Task: estimate the DFT (r2SCAN) result for orthorhombic AlCo2Ta2As in Ama2, #40.
Answer: volume 15.3 Å³/atom

Task: estimate the DFT (r2SCAN) result for rhombohedral VCr3MgS8 in R3m, #160.
Answer: lattice constant a 7.086 Å, lattice constant c 16.82 Å, density 3.322 g/cm³ and mean distance to the nearest neighbour 2.331 Å

Q: What does PET-OMat-S (machine-learned potential) give for BaMoSbO6 in P312?
A: The lowest optical phonon at the zone centre (negative if imaginary) is 92.01 cm⁻¹.

Task: estimate the PET-OMat-S (machine-learned potential) result for monoclinic Zn8Cd3 in C2/m, #12.
Answer: volume 17.7 Å³/atom

Q: What does rVV10 give for triclinic C7H9NO2S in P1, #1?
A: The volume is 9.5 Å³/atom.
In experiments on it, the volume is 10.14 Å³/atom (295 K, diffraction).

Q: What does DFT (r2SCAN) give for tetragonal Ir3ZrY2 in P4/mmm, #123 (-1% biaxial strain in the (001) plane)?
A: The volume is 19.1 Å³/atom.

Task: estimate the HSE06+D3 result for monoclinic SiH2Br2 in C2/c, #15 (at 2 GPa).
Answer: longest distance from Br to its first shell of neighbours 2.212 Å and change in volume -21.12 %

Q: What does GFN1-xTB (tight binding) give for cubic SnIr7 in Fm-3m, #225?
A: The volume is 14.9 Å³/atom.